Simulation summary

| Crystal | Symmetry | System | Theory | Remark | Result | measured |
|---|---|---|---|---|---|---|
| Cu2CoCrO4 | C2/m, no. 12 | biaxially strained by +2.4% in the (001) plane, cell otherwise fixed | HSE06 hybrid DFT | - | largest spin moment on one atom 2.855 μB | - |
| O | P42/mnm | at 4.5 GPa | DFT-LDA | - | largest spin moment on one atom 0.533 μB | - |
| Sr2YFeO6 | Fm-3m, no. 225 | - | HSE06 hybrid DFT | not the ground state | largest spin moment on one atom 2.748 μB | - |
| InTiAl2Sb4 | I-4 | - | HISS | - | largest spin moment on one atom 1.028 μB | - |
| Ag2MnSnS4 | I-42m, no. 121 | - | DFT-LDA | - | largest spin moment on one atom 4.533 μB | - |
| paramontroseite vanadium(IV) oxide | - | under biaxial strain of -2% in the (001) plane | HISS | - | largest spin moment on one atom 0.865 μB; energy relative to the unstrained cell 7.924 meV/atom; mean in-plane stress, positive in tension -5.646 GPa | - |
| Cs2MoOBr5 | I4mm | +3% biaxial strain in the (001) plane | PBEsol+SOC | - | largest spin moment on one atom 0.809 μB; largest orbital moment on one atom, in size 0.021 μB | - |
| Cs2KMoBr6 | Fm-3m, no. 225 | - | r²SCAN+D3(BJ)-ATM | - | largest spin moment on one atom 2.384 μB | - |
| chromium silicon tritelluride (CrSiTe3) | R-3, no. 148 | +2.4% [1-100] uniaxial strain | HSE06+D3(BJ) | - | largest spin moment on one atom 3.377 μB | unstrained CrSiTe3 (rhombohedral van der Waals layered, R-3): ordered moment 2.8 μB (single crystal, for Cr, 2 K, isothermal magnetization) |
| CoGe2I6 | C2/m, no. 12 | - | r²SCAN+rVV10 | - | largest spin moment on one atom 2.530 μB | - |
| iron(IV) fluoride (FeF4) | Cmmm, no. 65 | +0.75% [100] uniaxial strain | MS0 | not the ground state | largest spin moment on one atom 3.292 μB | - |
| Ca2FeO3 | P-3m1, no. 164 | - | PBEsol0 | - | largest spin moment on one atom 3.638 μB | - |
| KFeF6 | R-3m | - | HSE06 hybrid DFT | - | largest spin moment on one atom 2.619 μB | - |
| MgMn2Se2Te | Imm2, no. 44 | - | HSE06 hybrid DFT | not the ground state | largest spin moment on one atom 4.606 μB | - |
| barium iron tantalate (Ba2FeTaO6) | Fm-3m, no. 225 | - | DFT-LDA | not the ground state | largest spin moment on one atom 3.883 μB | - |
| MgMn3STe3 | C2, no. 5 | - | HSE06 hybrid DFT | - | largest spin moment on one atom 4.425 μB | - |
| MnCdTe2 | P-4m2 | - | MS-PBEl | - | largest spin moment on one atom 4.426 μB; energy of mixing from CdTe and MnTe in the F-43m structure -11.59 meV/atom | - |
| Cs2VI3F | Immm, no. 71 | +3% uniaxial deformation along [010], cell otherwise fixed | MS1 | - | largest spin moment on one atom 2.696 μB | - |
| BaFeTeO6 | P312, no. 149 | - | DFT (PBEsol) | - | largest spin moment on one atom 1.631 μB | - |
| MgVO2 | C2/m, no. 12 | - | PBEsol+U | - | largest spin moment on one atom 2.606 μB | - |
| Mn5Si | R32, no. 155 | - | HISS | - | largest spin moment on one atom 4.339 μB | - |
| Rb2VF4 | I4/mmm, no. 139 | under biaxial strain of -0.5% in the (001) plane | WC | - | largest spin moment on one atom 2.667 μB | - |
| CdCo3O4 | R3m, no. 160 | - | HISS | not the ground state | largest spin moment on one atom 2.619 μB | - |
| zircon-type dysprosium orthovanadate | - | - | HSE06 hybrid DFT | - | largest spin moment on one atom 4.940 μB | ordered moment 9 μB (for Dy, 1.85 K) |
| NaFePb2O6 | R3 | - | r2SCAN meta-GGA | - | largest spin moment on one atom 2.274 μB | - |
| Sc2NbVO7 | Cm | - | SOGGA | - | largest spin moment on one atom 1.520 μB | - |
| TiIrCoAl | F-43m, no. 216 | at a pressure of 16 GPa | PBEsol+SOC | - | largest spin moment on one atom 0.868 μB; largest orbital moment on one atom, in size 0.012 μB | - |
| In2Ni2Te | P-6m2, no. 187 | - | HSE12s | - | largest spin moment on one atom 0.766 μB | - |
| CoC2N2S2 | C2/m, no. 12 | at a pressure of 2 GPa | rVV10 | - | largest spin moment on one atom 0.773 μB | CoC2N2S2 (C2/m): ordered moment 3.02 μB (for Co, at 1.5 K, by neutron diffraction, on a powder) |
| Mg2Sc2MoWO8 | C2/m | +0.75% uniaxial strain along [010] | DFT (PBEsol) | not the ground state | largest spin moment on one atom 0.945 μB; energy relative to the unstrained cell 0.417 meV/atom; uniaxial stress, positive in tension 1.571 GPa | - |
| CoNiCu2 | I-4m2, no. 119 | - | HSE06 hybrid DFT | - | largest spin moment on one atom 1.978 μB | - |
| Cu2InSbO6 | R3 | - | DFT (PBEsol) | - | largest spin moment on one atom 0.667 μB | - |